VSeTe, nanosheet | PBE | IP 5.23 eV
CoRu (Cmme) | PBEsol | D(E) averaged from about 0.2 eV below to about 0.2 eV above E_F 1.591 states/eV per atom | mean Fermi speed 3.025 10⁵ m/s | spin polarisation near the Fermi level -30.24 % | largest on-site spin moment 1.813 Bohr magnetons
GeSi2N4 (Pm), ε_biax = +2.4% in the (100) plane | PBE0@PBE | calculated E_g^dir 5.573 eV
cubic BaZrO3 | HSE06 | calculated E_g^dir 4.879 eV [expt.: smallest direct gap 4.86 eV (cubic perovskite, UV-visible transmittance)]
GaAlN2 (P3m1), ε_biax = +1% in the (11-20) plane | PBEsol (remark: without LO-TO splitting) | highest optical phonon frequency at Γ 685 1/cm
K2TaVO6 (Amm2), ε_biax = -2.25% in the (001) plane | PBEsol (remark: doubtful) | directionally averaged hole effective mass (harmonic mean) 1.439 m₀ | E_strain 12.81 meV/atom
Ba2AlTaO6 (P4/mmm) | PBEsol (remark: doubtful: it includes the strain energy of another functional's geometry) | enthalpy of formation -3.29 eV/atom
In2Ga4Se3S3, nanosheet, +6% uniaxial strain along the shortest lattice vector | HSE06@PBE | calculated E_g 2.26 eV